Computed values

When TiSi (space group Cmmm) is calculated with DFT (LDA), the V/N is 13.8 Å³ per atom.
We ran rev-vdW-DF2 on In2TeSe (space group Cm) and found that its V/N is 33.1 Å³ per atom.
When VNbO$_{5}$ (space group Cm) is calculated with DFT-PBEsol, the V/N is 13.0 Å³ per atom.
When CuAu-ordered GaAlAs$_{2}$ (space group P$\bar{4}$m2) is calculated with SCAN, the V/N is 22.8 Å³ per atom.
We ran DFT-PBEsol on Co$_{4}$SiGe (space group P2$_{1}$/m) and found that its V/N is 10.7 Å³ per atom.
When Sn$_{2}$Si$_{3}$C$_{2}$Ge$_{3}$ (space group R3m) is calculated with SevenNet-l3i5 (machine-learned potential) (remark: doubtful: it relaxed to a cell whose proportions differ from the given one's by over 8%), the V/N is 18.8 Å³ per atom.
When 4H-Ag (space group P63/mmc) is calculated with PET-OMat-S (machine-learned potential), the V/N is 17.8 Å³ per atom. As measured, it has a volume of 18.04 Å³/atom (diffraction).
We ran PET-OMat-S+D3(BJ) (machine-learned potential) on Zn$_{2}$SSe (space group P3m1) and found that its V/N is 21.0 Å³ per atom.
When In$_{3}$Sb$_{3}$SeTe$_{2}$S$_{6}$ (space group Cm) is calculated with PBE+D3, the V/N is 26.2 Å³ per atom.
We ran MEAM (force field) on FeCo (space group P$\bar{6}$m2) and found that its V/N is 11.4 Å³ per atom. In experiments on FeCo (Pm-3m), the volume is 11.66 Å³/atom (diffraction).
When Ga$_{5}$AlP$_{6}$ (space group Cm) is calculated with DFT-PBE, the V/N is 20.8 Å³ per atom.
When beta-zinc diphosphide is calculated with DFT-PBE, the V/N is 20.2 Å³ per atom. Experiment gives ZnP2 (P43212) a volume of 19.82 Å³/atom (diffraction).
We ran DFT-PBEsol on AuAgK$_{4}$P$_{2}$ (space group C2/m) and found that its V/N is 27.3 Å³ per atom.
When chromium disilicide (space group I4/mmm) is calculated with DFT-PBEsol, the V/N is 11.6 Å³ per atom. Experimentally, CrSi2 (P6422) has a volume of 12.02 Å³/atom (diffraction).
When Al2AsN (space group P4/mmm) is calculated with DFT-r2SCAN, the V/N is 13.5 Å³ per atom.
We ran optB88-vdW on chalcopyrite CdSnP2 (space group I-42d) and found that its V/N is 26.7 Å³ per atom.